{"compound": "kagome Fe3Sn2", "space_group": "R-3m", "method": "vdW-DF3-opt2", "formation energy [eV/atom]": 0.00}
{"compound": "potassium tetraborate", "space_group": "P1̄", "method": "HSEsol", "cell parameter a [Å]": 6.455, "lattice constant b [Å]": 9.581, "lattice parameter c [Å]": 10.345, "unit cell angle ∠(b, c) [degrees]": 89.30, "crystallographic angle β [degrees]": 77.41, "interaxial angle gamma [degrees]": 78.83}
{"compound": "Ni3Ti-type HfPd₃", "method": "r2SCAN", "formation energy [eV/atom]": -0.88, "expt.": "formation enthalpy -354 kJ/mol, or -0.917 eV per atom"}
{"compound": "zinc-blende AlAs", "space_group": "F-43m", "method": "LDA", "calculated E_g^dir [eV]": 1.98, "expt.": "smallest direct gap 2.9 eV (300 K)"}
{"compound": "cubic silicon diphosphide", "method": "BLYP", "cell parameter a [Å]": 5.870, "expt.": "a = 5.691 Å (diffraction)"}
{"compound": "indium(I) iodide", "space_group": "Cmcm", "method": "LDA", "formation energy [eV/atom]": -0.42, "expt.": "formation enthalpy -116.4 kJ/mol (298 K)"}
{"compound": "C-type dysprosium oxide", "system": "structure relaxed at the r²SCAN level", "method": "HSE06", "remark": "4f levels left out", "calculated E_g^dir [eV]": 5.51, "expt.": "band gap 4.8 eV"}
{"compound": "rock-salt magnesium sulfide", "space_group": "Fm3̄m", "method": "vdW-DF2", "remark": "without LO-TO splitting", "top zone-centre optical mode [cm⁻¹]": 186, "expt.": "highest zone-centre phonon 240 cm⁻¹ (infrared spectroscopy)"}
{"compound": "Ta₄AlC₃ MAX phase", "method": "r²SCAN0", "C33 [GPa]": 491, "C44 [GPa]": 146, "C66 [GPa]": 183}
{"compound": "iridarsenite (IrAs2)", "space_group": "P21/c", "method": "PBE", "calculated E_g^dir [eV]": 0.89}
{"compound": "Ba₃Ta₂Se₉", "space_group": "P2₁/c", "method": "LAK", "formation energy [eV/atom]": -1.45}
{"compound": "BST50", "space_group": "Fm3̄m", "method": "r2SCAN", "cell parameter a [Å]": 7.905}